| formula | space group | functional | result | measured |
|---|---|---|---|---|
| NaGe2 | P-3m1 | PET-OMAD-S (machine-learned potential) | heat of formation -0.06 eV per atom | - |
| NaSbF6 | Fm-3m, cubic | PET-OMat-S (machine-learned potential) | volume per atom 19.0 Å³ per atom | volume = 17.13 Å³/atom (diffraction) |